According to PBEsol, LiSmCu2P2 in P-3m1 has a unit cell dimension a of 3.963 Å, a c of 6.608 Å, a density ρ of 6.400 g/cm^3 and a nearest-neighbor distance averaged over all atoms of 2.462 Å.
According to r2SCAN, Ba2TiSnO6 in Fm-3m has a theoretical min. direct gap of 3.462 eV.
At the rev-vdW-DF2 level, CuSnSi2O6 in R-3 shows a volume per atom of 11 Å3/atom.
At the r2SCAN level, BaMgZn2 in R3m (uniaxial strain ε = -2% along [0001]) shows a volume per atom of 27 Å3/atom.
According to r2SCAN, Ni3Ag3Ga2 in Pmmm has a N(E) within ~0.2 eV of E_F of 0.403 states/eV per atom, an isotropic shear modulus μ (Hill approximation) of 49.28 GPa, a modulus of elasticity (Hill average) of 132.7 GPa, a Poisson's ratio (Voigt–Reuss–Hill average) of 0.346, a polycrystalline longitudinal elastic wave velocity v_l of 4.666 km s⁻¹ and an aggregate shear-wave velocity V_S of 2.264 km s⁻¹.
At the BLYP level, CaPdPO6 in P312 (constrained to the BaPdPO6 lattice) (remark: doubtful: the average over energy may be far from the value at the Fermi level itself, and can even change the other way) shows a N(E) within ~0.2 eV of E_F of 0.670 states/eV per atom.
At the MS-B86bl level, TiWAs2 in Pmc21 shows a N(E) within ~0.2 eV of E_F of 0.374 states/eV per atom.
At the PET-MAD-S 1.6 (machine-learned potential) level, Ga2Al4P3Sb3 in P-4m2 (ordered P-4m2 structure with 22% unlike-atom pairs) shows an isotropic shear modulus μ (Hill approximation) of 35.88 GPa, a modulus of elasticity (Hill average) of 90.34 GPa, a stiffness matrix element C11 of 116.7 GPa, a stiffness matrix element C12 of 24.31 GPa, a stiffness matrix element C13 of 45.62 GPa and a stiffness matrix element C33 of 97.61 GPa.
According to PET-OMat-S (machine-learned potential), LaRuCrSi2 in I-4m2 has a softest optical mode frequency at q = 0 (negative if unstable) of 133.9 cm-1.
According to vdW-DF3-opt2, YZnSn in P63/mmc has a N(E) within ~0.2 eV of E_F of 0.501 states/eV per atom.
At the r2SCAN level, InGa6N7 in R3m (uniaxial strain ε = -1.5% along [1-100]) shows a unit cell dimension a of 3.201 Å, a c of 55.85 Å, a density ρ of 6.281 g/cm^3, a nearest-neighbor distance averaged over all atoms of 1.953 Å, a minimum first-shell distance around Ga of 1.920 Å and a longest Ga–X distance (X = first-shell neighbor) of 1.970 Å.
At the MACE-MPA-0 (machine-learned potential) level, Nb2CrB6 in P6/mmm shows a bulk modulus B_0 of 269 GPa.
At the LDA level, BaSrCu3O5 in Pm shows a N(E) within ~0.4 eV of E_F of 0.314 states/eV per atom.
At the r2SCAN level, Zn2STe in I-42d shows a density ρ of 5.083 g/cm^3, a nearest-neighbor distance averaged over all atoms of 2.429 Å, a unit cell dimension a of 5.751 Å, a c of 11.47 Å and an average distance from the Zn site to its 4 nearest neighbors of 2.495 Å.
According to r2SCAN, InGaSbAs in Cm has a volume per atom of 29 Å3/atom.
According to HSE06, TaIrCo4 in F-43m has a magnetic moment per atom of 1.3 Bohr magnetons per atom.
According to HSE06, Ti6Co5Ir in Immm (uniaxial strain ε = -1% along [010]) has a theoretical band gap of 0.0 eV.
At the HSE06 level, SrCd6As2 in P4/mmm (at a pressure of 3 GPa) (remark: doubtful) shows a N(E) within ~0.2 eV of E_F of 0.203 states/eV per atom.
According to rMS-RPBEl, ScTiCu4Ga2 in P4/mmm (remark: doubtful: it includes the strain energy of another functional's geometry) has a formation enthalpy of -0.2 eV/atom.
According to HSE06, InAsS4 in I-4 has a bulk modulus B_0 of 16 GPa.
According to N12-SX, Sc4H11F in Cm has a theoretical band gap of 0.0 eV.
At the MACE-MPA-0 (machine-learned potential) level, Ag2CdSiSe2Te2 in C2 shows an isotropic shear modulus μ (Hill approximation) of 12.45 GPa, a modulus of elasticity (Hill average) of 33.79 GPa, a Poisson's ratio (Voigt–Reuss–Hill average) of 0.358, a polycrystalline longitudinal elastic wave velocity v_l of 3.221 km s⁻¹, an aggregate shear-wave velocity V_S of 1.517 km s⁻¹ and a θ_D from the mean sound velocity of 164.4 K.
At the r2SCAN+D3(BJ) level, Sb2Se2Te in R3m shows a volume per atom of 29 Å3/atom. Measurements on Sb2Se2Te (R3m) find a volume of 28.79 Å³/atom (diffraction).
At the HSE06 level, KLaRu2O6 in C2/m shows a magnetic moment per atom of 0.4 Bohr magnetons per atom.
According to r2SCAN+D3(BJ), HfPtS4 in P1 (at a pressure of 3 GPa) has a volume per atom of 19 Å3/atom.
According to GW (G₀W₀@HSE06), C16H2Br2F10N4 in P-1 (at 6 GPa) has a theoretical min. direct gap of 4.017 eV.
According to r2SCAN, InAl2P2Sb in Cm has a volume per atom of 25 Å3/atom.
According to PBEsol, B2 RuAl has a volume per atom of 13 Å3/atom. When it is measured, the volume is 13.39 Å³/atom (diffraction).
At the PBEsol level, In2MoO6 in I-42m shows an isotropic shear modulus μ (Hill approximation) of 46.62 GPa, a modulus of elasticity (Hill average) of 126.4 GPa, a stiffness matrix element C11 of 180.3 GPa, a stiffness matrix element C12 of 138.9 GPa and a stiffness matrix element C13 of 109.9 GPa.
According to r2SCAN, Zr4HfTaMo2C8 in C2/m ((001) plane strained biaxially by +2%, remaining dimensions unchanged) has a N(E) within ~0.4 eV of E_F of 0.347 states/eV per atom, a strain energy E_s of 18.68 meV atom⁻¹ and an average in-plane normal stress (+ tensile, − compressive) of 12.11 GPa.
At the PBEsol level, In2Ga5P7 in R3m (+1.5% uniaxial strain along [0001]) shows an orientationally averaged effective hole mass (harmonic average) of 0.263 m_0, a strain energy E_s of 2.079 meV atom⁻¹ and a σ_uniaxial (tensile > 0) of 2.166 GPa.
According to PBEsol, Cs2CuRhF6 in Fm-3m has a volume per atom of 15 Å3/atom.